| Crystal | Symmetry | System | Method | Remark | Calculated Eg [eV] | observed |
|---|---|---|---|---|---|---|
| V-Au-Ag compound VAu2Ag6 | C2/m, #12 | - | DFT (r2SCAN) | not the ground state | 0.0 | - |
| AgLiZnGeTe4 | I-4, #82 | - | DFT (r2SCAN) | - | 0.4 | - |
| ZrMo2S8 | P-3m1 | - | rev-vdW-DF2 | - | 0.6 | - |
| C6H22Br4N2Sn | P-1 | on the lattice of C6H22Cl4N2Sn | PBEsol+D3(BJ) | - | 4.0 | - |
| LuInH4F2 | I4/mmm, #139 | - | TASK | - | 3.7 | - |
| C10H8Br2F2N2Pd | P-1, #2 | at 0.5 GPa | HSEsol | - | 3.6 | - |
| FeBi2F8 (iron bismuth fluoride) | C2/m, #12 | +1.5% equibiaxial strain in (001) | r2SCAN0 | - | 4.3 | - |
| NaNbS2 (sodium niobium sulfide) | P-6m2, #187 | -2% equibiaxial strain in (0001) | B1WC | - | 1.2 | - |
| CaPtGe2 (calcium platinum germanide) | R-3m, #166 | constrained to the BaPtGe2 lattice | DFT (PBEsol) | - | 0.0 | - |
| Zr4Rh4SbAs3 | P-43m, #215 | uniaxial strain ε = -0.75% along [001] | hybrid DFT (HSE06) | - | 1.6 | - |
| Eu-Mg-Pt compound Eu3MgPt4 | P4/mmm, #123 | - | DFT (PBEsol) | - | 0.0 | - |
| W2MoS2Se2Te2 | P3m1, #156 | - | HSE06+D3(BJ) | doubtful | 0.2 | - |
| SrCaO2 (strontium calcium oxide) | P-3m1, #164 | P-3m1 site ordering, fraction of unlike pairs = 25% | hybrid DFT (HSE06) | - | 4.6 | - |
| ZnAl2SnN4 (zinc aluminum tin nitride) | Pm, #6 | - | DFT (r2SCAN) | - | 1.2 | - |
| SnS2O8 | C2/m, #12 | - | hybrid DFT (HSE06) | - | 4.9 | - |
| AlGaO3 | R3c | - | HSEsol | - | 6.0 | AlGaO3 (alloy, R-3c): band gap = 6.45 eV (film, XPS energy-loss onset) |
| Na2Li2SrP2 | R-3m | - | LC-ωPBE | - | 6.2 | - |
| CuZrP2 | P4/nmm | - | mBEEF | - | 0.0 | - |
| Sc5Sb4Se | I4/m, #87 | - | AM05 | - | 0.0 | - |
| In2TeSe | - | 2D sheet | GW (G0W0@HSE06) | - | 2.7 | - |
| tetragonal CaTiO3 | I4/mcm, #140 | - | hybrid DFT (HSE06) | - | 3.8 | CaTiO3 (Pnma): band gap = 3.5 eV (approximate value) |
| Ru-Pt-Ag compound Ru3Pt2Ag | Cm, #8 | - | DFT (LDA) | - | 0.0 | - |
| Ca-In-Sn compound CaInSn | P6_3/mmc, #194 | at 1.5 GPa | r2SCAN+SOC | - | 0.0 | - |
| Sc2Te3 (scandium telluride) | R-3c, #167 | - | hybrid DFT (HSE06) | - | 1.1 | - |